crystal, symmetry, method, average volume per atom [Å3/atom], experimental value
Al1 O4 Ru1, No. 109, r²SCAN, 9.8, -
B2 F8 Li1 Na1, No. 38, r2SCAN0, 10.8, -
Mn2 Rb1 S1 Sb1, No. 107, r²SCAN, 26.4, -
TmCuAl, Cmcm, r²SCAN, 17.6, -
La1 P1 S4 Th2, No. 62, r2SCAN+rVV10, 23.7, -
N1 Ti2 Zr1, No. 74, r²SCAN, 15.2, -
Na2 O3 Pb2, No. 199, r²SCAN, 17.3, -
C3 Nb2 Pb2 Zr2, No. 164, r²SCAN, 17.4, -
Li1 Si1 Th1, No. 139, r²SCAN, 22.9, -
3R-WSe2, No. 160, r2SCAN+D4, 20.9, WSe2 (P63/mmc): volume 20.26 Å³/atom (diffraction)
Fe1 S1 Sb1, No. 14, r2SCAN+rVV10, 16.3, volume 16.59 Å³/atom (diffraction)
Sr2MnReO6 double perovskite, -, r2SCAN+rVV10, 12.4, -